| formula | space group | system | functional | remark | volume [Å³ per atom] | lab value |
|---|---|---|---|---|---|---|
| CGa3GeN3 | #6 | pressurized to 1.5 GPa | r2SCAN | - | 11.4 | - |
| YRu2GeSi | I4mm | +1% biaxial strain in the (001) plane | HSE12+SOC | - | 17.1 | - |
| HfIrNiPt | #47 | - | r2SCAN | - | 14.8 | - |
| Sc3C2 | P-3m1 | at 5 GPa | LDA | - | 14.5 | - |
| Ca6S5Se | #12 | -3% uniaxial deformation along [100] | r2SCAN | - | 23.2 | - |
| OSrTeZn | #186 | - | HSE06 | - | 23.6 | - |
| Br5Ca2CdI | #8 | +2.4% uniaxial deformation along [010] | vdW-DF-C09 | - | 30.3 | - |
| Al2CO | #166 | pressurized to 12 GPa | PET-OMAD-S+D3(BJ) (machine-learned potential) | - | 9.2 | - |
| AlIn4Sb5 | #44 | - | mBEEF | - | 33.8 | - |
| Cu2In4SbAsTe4 | C222 | - | r²SCAN0 | - | 30.4 | - |
| CoIrSnTi | #119 | - | HISS | - | 14.5 | - |
| HfO2 | #137 | +1.5% biaxial strain parallel to (110) | PBEsol | - | 11.2 | unstrained HfO2 (P21/c): volume 11.53 Å³/atom (diffraction) |
| Al2Ca3Te6 | #146 | - | r2SCAN | - | 38.4 | - |
| Rb2NaIrO6 | Fm-3m | - | vdW-DF-cx | - | 15.1 | - |
| ZrNbGe2Sb2 | P4mm | - | r2SCAN | - | 20.1 | - |
| Al6NbTa | #123 | - | PET-OMat-S (machine-learned potential) | - | 16.9 | - |
| Al2InN4Sc | #115 | +0.8% biaxial strain parallel to (001) | r2SCAN | - | 12.7 | - |
| pyrite N2Pt | - | - | HISS | - | 9.0 | - |
| CaNb2Ir2 | I4/mmm | - | HISS | - | 20.3 | - |
| PbGeO4 | P-421m | - | PBEsol | - | 11.6 | - |
| Ba2O6RuSc | #225 | - | mBEEF | not the ground state | 13.7 | - |
| Mo2Nb | #63 | - | PET-OMAD-S (machine-learned potential) | - | 16.0 | - |
| Ge | #139 | - | PET-MAD-S 1.6 (machine-learned potential) | doubtful: it relaxed to a cell whose proportions differ from the given one's by over 8% | 19.0 | Ge (Fd-3m): volume 22.63 Å³/atom (298 K, diffraction) |
| AuPd2 | #71 | - | PBEsol | - | 15.3 | - |